Q: What does r2SCAN+U give for FeTaO$_4$ in Cmmm?
A: The calculated least direct gap is 2.38 eV.

Q: What does DFT-HSE06 give for BaCu2O2 in I41/amd?
A: The calculated least direct gap is 2.60 eV, the density is 5.92 g/cm³ and the energy above competing phases is -51 meV/atom.

Task: estimate the DFT-HSE06 result for Tl$_2$InGaTe$_4$ in I-42m.
Answer: calculated least direct gap 1.13 eV, density 6.96 g/cm³ and energy above competing phases 2 meV/atom
Experiment gives Tl2InGaTe4 (alloy, I4/mcm) a band gap of 0.88 eV (photocurrent spectrum).

Task: estimate the DFT-r2SCAN result for orthorhombic DyMnO$_3$ (remark: 4f levels left out).
Answer: calculated least direct gap 1.16 eV

Task: estimate the r2SCAN+rVV10 result for NaFe2OsO6 in R3.
Answer: calculated least direct gap 0.96 eV

Task: estimate the DFT-HSE06 result for Hg$_2$SO$_4$ in P2/c.
Answer: calculated least direct gap 4.06 eV

Q: What does DFT-HSE06 give for Pb$_2$ZnWO$_6$ in Pmn2$_1$?
A: The calculated least direct gap is 3.60 eV.

Q: What does DFT-PBE give for Cs3EuCl6 in P21/c?
A: The calculated least direct gap is 0.12 eV.

Q: What does DFT-HSE06 give for CsH in Cmme?
A: The calculated least direct gap is 3.54 eV.
As measured, CsH (Fm-3m) has a band gap of 4.4 eV (at zero pressure).

Q: What does DFT-PBE give for Cs$_2$LiMnCl$_6$ in P4$_2$/mnm?
A: The calculated least direct gap is 0.96 eV.

Task: estimate the r2SCAN+U result for LiFe3O4 in P1.
Answer: calculated least direct gap 0.77 eV

Task: estimate the DFT-HSE06 result for Na2PtO2F2 in Pbam.
Answer: calculated least direct gap 3.04 eV

Task: estimate the r2SCAN+U result for La$_4$Ni$_3$O$_{12}$ in R-3.
Answer: calculated least direct gap 0.33 eV

Q: What does r2SCAN+U+rVV10 give for FeTiF$_8$ in Pmn2$_1$?
A: The calculated least direct gap is 1.43 eV.

Q: What does HSE06+D3 give for O'3-NaNiO2 in C2/m?
A: The calculated least direct gap is 2.51 eV and the density is 5.01 g/cm³.
Measurements on it find a density of 4.72 g/cm³ (monoclinic low-temperature form).

Q: What does HSEsol give for MgAl2S4 in I-4?
A: The calculated least direct gap is 4.36 eV, the density is 2.25 g/cm³ and the energy above competing phases is 37 meV/atom.
As measured, MgAl2S4 (Pnma) has an optical gap of 4.33 eV (at 13 K, by optical absorption, on a single crystal).